According to r²SCAN+rVV10, B₂NAs (space group #115) (+1% (001) biaxial strain) has an energy relative to the unstrained structure of 2.505 meV per atom and an average in-plane stress (tensile positive) of 4.380 GPa.

According to GGA-PBEsol, NaAg₂ (space group #227) has an a-axis lattice constant of 7.851 Å, a ρ_calc of 6.552 g/cm³, an average nearest-neighbor distance of 2.936 Å, a minimum first-shell coordination distance d_min of Na of 3.255 Å and a d_max from Na to its first coordination shell of 3.400 Å. Experiment gives NaAg2 (Fd-3m) a = 7.923 Å (quoted from Kienast).